Simulation summary

According to HSE06+D3, GaCl2I (space group C2/m) (6 GPa) has a cell parameter a of 10.96 Å, a cell length b of 6.574 Å, a lattice constant c of 6.836 Å, a D_calc of 4.310 g/cm^3, a mean distance to the closest neighbouring atom of 2.233 Å and a minimum first-shell distance around I of 2.437 Å.

At the PBEsol level, CsK2Na2H5 (space group C2/m) shows a cell parameter a of 12.73 Å, a cell length b of 3.688 Å, a lattice constant c of 9.983 Å, a D_calc of 2.061 g/cm^3, a mean distance to the closest neighbouring atom of 2.552 Å and a β (conventional cell) of 115.7 degrees.

According to r2SCAN, NbMoRuPt (space group Pmmm) has a cell parameter a of 3.909 Å, a cell length b of 3.952 Å, a lattice constant c of 3.972 Å, a D_calc of 13.13 g/cm^3 and a mean distance to the closest neighbouring atom of 2.779 Å.

According to r2SCAN, Pt4Cu (space group I4/mmm) has a cell parameter a of 2.755 Å, a lattice constant c of 19.18 Å, a D_calc of 19.25 g/cm^3 and a mean distance to the closest neighbouring atom of 2.686 Å.

According to r2SCAN, Ca4AsS2Cl (space group I4/mmm) has a cell parameter a of 5.780 Å, a lattice constant c of 11.71 Å, a D_calc of 2.842 g/cm^3 and a mean distance to the closest neighbouring atom of 2.863 Å.

According to r2SCAN, Mg2ZrN2 (space group P-3m1) has a cell parameter a of 3.197 Å, a lattice constant c of 7.730 Å, a D_calc of 4.074 g/cm^3 and a mean distance to the closest neighbouring atom of 2.238 Å.

At the r2SCAN level, TlAsF6 (space group R-3) shows a cell parameter a of 7.473 Å, a lattice constant c of 7.526 Å and a D_calc of 5.383 g/cm^3. As measured, TlAsF6 (R-3) has a = 7.55 Å (powder XRD).

At the r2SCAN level, KLiTe (space group Pnma) shows a cell parameter a of 8.403 Å, a cell length b of 4.939 Å, a lattice constant c of 8.424 Å, a D_calc of 3.299 g/cm^3, a mean distance to the closest neighbouring atom of 3.072 Å and a mean separation ⟨d⟩ between tellurium and its 4 closest neighbors of 2.947 Å.

At the r2SCAN+D3(BJ) level, InGaS2 (space group R3m) (-1% [0001] uniaxial strain) shows a cell parameter a of 3.723 Å, a lattice constant c of 47.34 Å, a D_calc of 4.360 g/cm^3, a mean distance to the closest neighbouring atom of 2.428 Å, a minimum first-shell distance around Ga of 2.369 Å and a first-shell Ga bond distance (max.) of 2.436 Å.

According to r2SCAN, Sn2TaNbO7 (space group Cm) has a cell parameter a of 8.096 Å, a cell length b of 7.027 Å, a lattice constant c of 5.479 Å, a D_calc of 6.656 g/cm^3, a mean distance to the closest neighbouring atom of 1.934 Å and a β (conventional cell) of 93.85 degrees.

At the r2SCAN level, LiAuC2 (space group P-6m2) shows a cell parameter a of 3.785 Å, a lattice constant c of 5.201 Å, a D_calc of 5.867 g/cm^3 and a mean distance to the closest neighbouring atom of 1.683 Å.

According to r2SCAN, C-type Lu2Si2O7 (8 GPa) has a cell parameter a of 6.699 Å, a cell length b of 8.604 Å, a lattice constant c of 4.651 Å, a D_calc of 6.548 g/cm^3, a mean distance to the closest neighbouring atom of 1.712 Å and a minimum first-shell distance around O of 1.605 Å. In the lab, Lu2Si2O7 (C2/m) shows a = 6.762, b = 8.835, c = 4.711 Å (293 K, X-ray diffraction, on the paper's own axes). In the lab, Lu2Si2O7 (thortveitite type, monoclinic, C2/m) at ambient pressure shows a density of 6.23 g/cm³.

At the r2SCAN level, GeSi2 (space group P-3m1) ((0001)-plane biaxial strain: +1%) shows a cell parameter a of 3.934 Å, a lattice constant c of 9.501 Å, a D_calc of 3.358 g/cm^3, a mean distance to the closest neighbouring atom of 2.381 Å, a minimum first-shell distance around Si of 2.344 Å and a first-shell Si bond distance (max.) of 2.408 Å.

According to HSE06, Ba2FeTaO6 (space group Fm-3m) (remark: not the ground state) has a cell parameter a of 8.097 Å, a D_calc of 7.600 g/cm^3, a mean distance to the closest neighbouring atom of 2.174 Å and a mean separation ⟨d⟩ between barium and its 12 closest neighbors of 2.863 Å.

At the HSE06 level, NaLaHgBr6 (space group P312) (1 GPa) shows a cell parameter a of 7.204 Å, a lattice constant c of 6.556 Å, a D_calc of 4.744 g/cm^3, a mean distance to the closest neighbouring atom of 2.849 Å and a ⟨d⟩ from the Na site to its 6 NNs of 2.978 Å.

At the PBEsol level, NbVF6 (space group I4/mmm) (+3% biaxial strain in the (001) plane) shows a cell parameter a of 5.812 Å, a lattice constant c of 7.883 Å, a D_calc of 3.216 g/cm^3, a mean distance to the closest neighbouring atom of 2.008 Å, a minimum first-shell distance around F of 1.968 Å and a first-shell F bond distance (max.) of 2.063 Å.

At the r2SCAN level, AlB2-type TaB2 (-2% [11-20] uniaxial strain) shows a cell parameter a of 3.076 Å, a lattice constant c of 3.338 Å, a D_calc of 12.43 g/cm^3, a mean distance to the closest neighbouring atom of 1.979 Å, a minimum first-shell distance around B of 1.757 Å and a first-shell B bond distance (max.) of 1.786 Å. Experiment gives unstrained TaB2 (AlB2 type, P6/mmm) a density of 12.6 g/cm³ (X-ray). Experiment gives unstrained TaB2 (P6/mmm) a = 3.096, c = 3.224 Å (polycrystal, X-ray diffraction).

At the r2SCAN level, Al7P4Sb3 (space group R3m) shows a cell parameter a of 4.079 Å, a lattice constant c of 70.31 Å, a D_calc of 3.335 g/cm^3 and a mean distance to the closest neighbouring atom of 2.445 Å.

At the r2SCAN level, MgHfAg4 (space group Cmmm) (3 GPa) shows a cell parameter a of 4.858 Å, a cell length b of 8.850 Å, a lattice constant c of 4.883 Å, a D_calc of 10.04 g/cm^3, a mean distance to the closest neighbouring atom of 2.840 Å and a minimum first-shell distance around Hf of 2.840 Å.

According to r2SCAN, YPd (space group Cmcm) (+2.4% uniaxial strain along [010]) has a cell parameter a of 3.717 Å, a cell length b of 10.71 Å, a lattice constant c of 4.510 Å, a D_calc of 7.226 g/cm^3, a mean distance to the closest neighbouring atom of 2.939 Å and a minimum first-shell distance around Pd of 2.904 Å.

At the PBEsol level, BaGa3In (space group Fmm2) shows a cell parameter a of 6.590 Å, a cell length b of 6.594 Å, a lattice constant c of 10.93 Å, a D_calc of 6.452 g/cm^3, a mean distance to the closest neighbouring atom of 2.832 Å and a mean separation ⟨d⟩ between gallium and its 4 closest neighbors of 2.690 Å.

According to r2SCAN, Hf2BTe (space group R-3m) has a cell parameter a of 3.626 Å, a lattice constant c of 19.93 Å, a D_calc of 10.88 g/cm^3 and a mean distance to the closest neighbouring atom of 2.555 Å.

According to r2SCAN, TaRh2 (space group Cmcm) ((010)-plane biaxial strain: -3.6%) has a cell parameter a of 3.665 Å, a cell length b of 12.56 Å, a lattice constant c of 3.791 Å, a D_calc of 14.72 g/cm^3, a mean distance to the closest neighbouring atom of 2.639 Å and a minimum first-shell distance around Ta of 2.634 Å.

At the r2SCAN level, Cu2In (space group Cmcm) ((001)-plane biaxial strain: +1.5%) shows a cell parameter a of 8.937 Å, a cell length b of 4.812 Å, a lattice constant c of 4.247 Å, a D_calc of 8.797 g/cm^3, a mean distance to the closest neighbouring atom of 2.577 Å and a minimum first-shell distance around In of 2.717 Å.

According to r2SCAN+rVV10, Zr2S3Te (space group P3m1) has a cell parameter a of 3.744 Å, a lattice constant c of 12.26 Å, a D_calc of 4.532 g/cm^3, a mean distance to the closest neighbouring atom of 2.621 Å, a minimum first-shell distance around S of 2.538 Å and a first-shell S bond distance (max.) of 2.584 Å.

According to r2SCAN, Ag2HgGeTe4 (space group I-4) has a cell parameter a of 6.421 Å, a lattice constant c of 12.54 Å, a D_calc of 6.416 g/cm^3 and a mean distance to the closest neighbouring atom of 2.694 Å.

At the r2SCAN level, Li2AcBS4 (space group I-42m) shows a cell parameter a of 6.360 Å, a lattice constant c of 7.508 Å, a D_calc of 4.155 g/cm^3, a mean distance to the closest neighbouring atom of 2.220 Å and an average S nearest-neighbor distance of 1.948 Å.

According to r2SCAN, Cu2Ag (space group Cmcm) (remark: doubtful: two programs disagree under PBEsol) has a cell parameter a of 8.618 Å.

At the r2SCAN level, Mg2Y2AgAu3 (space group I4mm) shows a cell parameter a of 4.868 Å, a lattice constant c of 13.87 Å, a D_calc of 9.350 g/cm^3 and a mean distance to the closest neighbouring atom of 2.926 Å.

According to r2SCAN, NbCrN (space group P4/nmm) (-1% [001] uniaxial strain) has a cell parameter a of 3.014 Å, a lattice constant c of 7.284 Å, a D_calc of 7.976 g/cm^3, a mean distance to the closest neighbouring atom of 2.063 Å, a minimum first-shell distance around Cr of 2.020 Å and a first-shell Cr bond distance (max.) of 2.020 Å. When unstrained NbCrN (P4/nmm) is measured, a = 3.037, c = 7.391 Å (diffraction).

According to r2SCAN, B2PAs (space group P-4m2) (12 GPa) has a cell parameter a of 3.219 Å, a lattice constant c of 4.558 Å, a D_calc of 4.483 g/cm^3, a mean distance to the closest neighbouring atom of 1.955 Å, a minimum first-shell distance around As of 2.008 Å and a first-shell As bond distance (max.) of 2.008 Å.

According to HSE06, orthorhombic tridymite (SiO2) (space group C2221) ((100)-plane biaxial strain: -2%) has a cell parameter a of 4.980 Å, a cell length b of 8.680 Å, a lattice constant c of 8.181 Å, a D_calc of 2.257 g/cm^3, a mean distance to the closest neighbouring atom of 1.603 Å and a minimum first-shell distance around Si of 1.597 Å. When SiO2 (C2221) is measured, a = 5.034, b = 8.755, c = 8.212 Å (diffraction, on the paper's own axes). When unstrained SiO2 (α-tridymite, C2221) is measured, the density is 2.26 g/cm³ (natural mineral).